| crystal | symmetry | theory | V/N [A^3/atom] | expt. |
|---|---|---|---|---|
| B4TeSe3 | Pm | HSE06+D3 | 16.7 | - |
| AlYO3 | Cmcm, #63 | DFT (r2SCAN) | 10.2 | AlYO3 (P63/mmc): volume 12.34 Å³/atom (diffraction) |
| BeCaSi | P4/nmm, #129 | r2SCAN+rVV10 | 18.0 | - |
| Ni2ThTb2 | P4/mbm, #127 | DFT (r2SCAN) | 22.2 | - |
| NiFeDySi2 | I-4m2, #119 | DFT (r2SCAN) | 15.0 | - |
| PbZn2TiO6 | R3 | r2SCAN+rVV10 | 11.1 | - |
| Li4O(OH)2 | C2/m | DFT (r2SCAN) | 8.1 | - |
| CaPd6Sn | P4/mmm | DFT (r2SCAN) | 16.6 | - |
| Li3NaSiO4 | P1, #1 | DFT-LDA | 9.6 | Li3NaSiO4 (I41/a): volume 10.20 Å³/atom (293 K, diffraction) |
| Au3PS4 | Pmn21, #31 | DFT (PBE) | 27.3 | - |
| CuYCaI6 | C2, #5 | r2SCAN+rVV10 | 41.2 | - |
| Rh2RbAs2 | I4/mmm, #139 | DFT (PBE) | 23.2 | - |
| Cs2NaInF6 | Fm-3m | DFT (r2SCAN) | 17.5 | volume 17.65 Å³/atom (diffraction) |
| V2Ta Laves phase | Fd-3m, #227 | DFT (r2SCAN) | 14.9 | volume 15.29 Å³/atom (diffraction) |
| CeH2P2O6 | P-3m1, #164 | r2SCAN+rVV10 | 13.5 | volume 14.28 Å³/atom (293 K, diffraction) |
| OsPaSi3 | I4mm, #107 | DFT (r2SCAN) | 17.1 | - |
| CoBiSr2O6 | P21/c, #14 | r2SCAN+U | 13.2 | - |
| L10 AuAg | - | DFT (r2SCAN) | 17.4 | - |
| ScNaGe2O6 | C2/c, #15 | DFT (r2SCAN) | 12.4 | volume 12.38 Å³/atom (293 K, diffraction) |
| L12 Zn3Nb | Pm-3m, #221 | DFT (PBE) | 15.3 | volume 15.22 Å³/atom (diffraction) |
| ZnNiMn | I4mm, #107 | DFT (r2SCAN) | 12.7 | - |
| LaNiAl | P-62m | DFT (r2SCAN) | 20.1 | - |
| Na3ZnAlO4 | I222 | DFT (r2SCAN) | 14.3 | - |
| MgZnCr2O8 | C2/m | DFT (r2SCAN) | 12.0 | - |
| Hg3CuTe4 | P-43m, #215 | DFT (PBE) | 33.4 | - |
| ScOF | Pbca, #61 | r2SCAN+rVV10 | 11.3 | ScOF (P21/c): volume 11.46 Å³/atom (diffraction) |
| MgCa2Sb2 | Pnma, #62 | DFT (r2SCAN) | 30.1 | - |
| CsCl-type OsSi | - | DFT (r2SCAN) | 12.7 | OsSi (P213): volume 13.22 Å³/atom (diffraction) |
| Ta4VC5 | I4/m | DFT (r2SCAN) | 10.8 | - |
| Ga2Ca2Se2S3 | P-3m1, #164 | optB86b-vdW | 24.2 | - |
| Ir3AcB2 | P6/mmm, #191 | DFT (r2SCAN) | 14.4 | - |
| IrThTe | P4/nmm, #129 | r2SCAN+rVV10 | 25.7 | - |